At the PET-MAD-S 1.6 (machine-learned potential) level, trigonal MgZn3S2Se2 [P3m1, #156] shows an average volume per atom of 21.9 Å3/atom.
At the PBE level, trigonal CoAuSn2 [P-3m1, #164] shows a density of states within about 0.2 eV of the Fermi energy of 0.546 states/eV per atom, an average electron speed at the Fermi level of 6.253 10⁵ m/s, a polycrystalline shear modulus in the Voigt-Reuss-Hill approximation of 41.10 GPa, an E_Hill of 108.2 GPa, an elastic constant C11 of 140.7 GPa and an elastic constant C12 of 77.79 GPa.
At the MACE-MPA-0 (machine-learned potential) level, tetragonal Au2Cu2InSb [I4mm, #107] shows a bulk elastic modulus of 81 GPa.
At the HSE06@PBE level, 1T-HfSe2 [P-3m1] (-1% biaxial strain in the (0001) plane) shows a calculated bandgap of 0.90 eV. In experiments on unstrained HfSe2 (1T octahedral layered, P-3m1), the band gap is 1.13 eV.
According to PET-MAD-S 1.6 (machine-learned potential), orthorhombic Pd3Nb2Se8 [Pbam, #55] ((001)-plane biaxial strain: -1%) has an average volume per atom of 23.3 Å3/atom.
At the PET-MAD-S 1.6 (machine-learned potential) level, wurtzite CdS [P63mc] (-2% uniaxial strain along [11-20]) shows an average volume per atom of 25.2 Å3/atom. In the lab, unstrained CdS (P63mc) shows a volume of 25.12 Å³/atom (diffraction).
According to PBE, hexagonal tungsten mononitride [P6_3mc, #186] (remark: doubtful) has an average electron speed at the Fermi level of 3.869 10⁵ m/s.
At the PET-MAD-S 1.6 (machine-learned potential) level, monoclinic GeSiCSn [Cm, #8] ((001)-plane biaxial strain: +0.75%) shows an average volume per atom of 18.4 Å3/atom.
According to PET-OMat-S (machine-learned potential), monoclinic InGaAlN3 [Cm, #8] has a Debye temperature ΘD from the average sound velocity of 563.8 K.
According to r2SCAN, a two-dimensional structure of Bi3AsSe3Te3 (remark: doubtful) has an electron affinity (EA) of 4.70 eV.
At the PBEsol level, orthorhombic Co3Ni2Si10 [Immm, #71] shows an average volume per atom of 12.6 Å3/atom.
According to rSCAN, fluorite cadmium fluoride (under an applied pressure of 12 GPa) has an electron effective mass of 0.40 m0. In experiments on CdF2 (Fm-3m) at ambient pressure, the electron mass is 0.4 m_e.